Computed values

Crystal	Symmetry	Case	Method	Volume [Å^3/atom]	lab value
BaO	P6₃/mmc, No. 194	-	r²SCAN	24.9	-
MgGa2SiN4	I-42m	at 6 GPa	GGA-PBEsol	10.6	-
ordered Ca₀.₂₅Sr₀.₇₅S	P4/mmm, No. 123	+1.5% biaxial strain parallel to (100)	r²SCAN	27.1	-
Cu₂Si	P6̄2m, No. 189	-	vdW-DF-cx	12.1	-
MgCd₂SSe₂	Immm, No. 71	-	PET-MAD-S 1.6 (machine-learned potential)	21.3	-
CdMgSTe	Pmm2, No. 25	-	GGA-PBEsol	28.3	-
ordered Hf₀.₅Ti₀.₅Ag	P4mm, No. 99	-	r²SCAN	18.1	-
BaSrCa₂P₂O	I4mm, No. 107	uniaxial strain ε = +0.5% along [001]	GGA-PBEsol	24.0	-
Mg₂Hg₄Se₃S₃	P1, No. 1	-	GGA-PBEsol	26.0	-
Fr₂RhF₅	P4/mmm, No. 123	-2% biaxial strain parallel to (001)	r2SCAN+D3(BJ)	22.0	-
Sn	P6̄2m, No. 189	-	r²SCAN	27.0	Sn (I41/amd): volume 27.06 Å³/atom (298 K, diffraction)
CaThF₆	Fm3̄m, No. 225	-	HISS	22.7	-
ZnZr₂N	R3m, No. 160	-	r²SCAN	16.3	-
Mg₂CdHgTe₄	P3m1, No. 156	+1% biaxial strain parallel to (0001)	r²SCAN	35.0	-
SnHfO3	R3m	-4.5% biaxial strain in the (0001) plane	r²SCAN	13.7	-
ordered Zn₀.₅Cd₀.₅Se	Cm, No. 8	at 1 GPa	PET-MAD-S 1.6+D3(BJ) (machine-learned potential)	24.7	-
GaVO₄	C2/m, No. 12	-	HSE	11.4	-
PdNi2AgSn2	Cmmm	+0.8% biaxial strain in the (100) plane	HSE12s	17.9	-
Ga₄Se₃STe₂	Cm, No. 8	-	r²SCAN	28.4	-
GaNbF₆	Fm3̄m, No. 225	-	r²SCAN	22.8	-
W₃Mn	Cmmm, No. 65	-	PET-OMat-S (machine-learned potential)	15.0	-
Ga₄BAs₅	I4̄m2, No. 119	uniaxial strain ε = -1% along [100]	r²SCAN	20.7	-
IrRu₃	Cmmm, No. 65	-	GGA-PBEsol	13.5	-
AcAgOTe	P4/nmm, No. 129	-	MS2	22.9	-